Compound & Space group & Case & Theory & Remark & Result & experimental value \\
\hline
Hf2Sc4CuAu & Pmmm & +1.5% shear strain between [010] and [001] & DFT (r2SCAN) & - & calculated energy band gap 0.00 eV & - \\
Ti$_6$NiS$_2$ & P$\bar{6}$2m, #189 & - & DFT (PBEsol) & - & average volume per atom 14.1 Å³/atom & - \\
InGaO$_3$ & Cmc2$_1$, #36 & - & r2SCAN+D3(BJ) & - & average volume per atom 12.3 Å³/atom & InGaO3 (P63/mmc): volume = 11.42 Å³/atom (diffraction) \\
Mg$_7$S$_2$Se$_2$Te$_3$ & R3m, #160 & - & PET-OMat-S+D3(BJ) (machine-learned potential) & - & Hill-averaged shear modulus G$_H$ 13.96 GPa; aggregate Young's modulus Y (VRH) 37.89 GPa; C$_{11}$ 66.49 GPa; C$_{12}$ 33.82 GPa; C$_{13}$ 29.33 GPa; C$_{33}$ 81.01 GPa & - \\
CaFeIrGe$_2$ & I$\bar{4}$m2, #119 & (100) plane strained biaxially by -0.75% & DFT (PBEsol) & - & calculated energy band gap 0.00 eV & - \\
Pb2Si3O8 & C2/m & - & hybrid DFT (HSE06) & - & average volume per atom 13.7 Å³/atom & - \\
BaSc$_2$Se$_4$O$_{12}$ & P$\bar{1}$, #2 & - & mBJ & doubtful & average electron effective mass 1.87 m_e & - \\
Ir8Te5S7 & P1 & +1.2% biaxial strain in the (001) plane & hybrid DFT (HSE06) & - & calculated minimum vertical band gap 0.571 eV; median optical transition energy 3.058 eV & - \\
Co$_3$GaAl$_2$In & C2/m, #12 & - & DFT (PBEsol) & - & lattice parameter along the a axis 5.788 angstrom; b 8.253 angstrom; c-axis length 4.888 angstrom; crystal density 7.150 g/cm^3; average nearest-neighbor distance 2.455 angstrom; interaxial angle β in the conventional cell 124.3 deg & - \\
MoWIr4Cd2 & P4/mmm & - & TM & doubtful: it includes the strain energy of another functional's geometry & heat of formation -0.14 eV/atom & - \\
Sr2TiBiO6 & R-3 & - & MACE-MPA-0 (machine-learned potential) & without LO-TO splitting & highest-frequency Γ mode without LO–TO splitting 657 cm^-1 & - \\
CoB$_2$SnO$_6$ & R$\bar{3}$, #148 & - & RPA@r2SCAN & - & heat of formation -2.15 eV/atom & - \\
Sn$_2$TiS$_6$ & P$\bar{3}$1m, #162 & - & r2SCAN+rVV10 & - & C$_{13}$ 11.69 GPa; C$_{33}$ 30.63 GPa; C$_{44}$ 9.16 GPa; Poisson's ratio (Hill) 0.253 & - \\
Sc$_2$CoSnGe & C2/m, #12 & - & DFT (r2SCAN) & - & average volume per atom 18.5 Å³/atom & - \\
C$_4$Se$_6$ & P2$_1$/c, #14 & - & r2SCAN+D3(BJ) & doubtful: it relaxed to a cell whose proportions differ from the given one's by over 8% & directionally averaged hole effective mass (harmonic mean) 1.881 m_e & - \\
PInO$_3$ & Pnma, #62 & - & DFT (PBEsol) & without LO-TO splitting & highest-frequency Γ mode without LO–TO splitting 838 cm^-1 & - \\